DFT results

1. In2O3 (space group Pbcn): GGA-PBE cell volume per atom 12.7 Å^3/atom [lab value: In2O3 (R-3c): volume = 12.61 Å³/atom (diffraction)]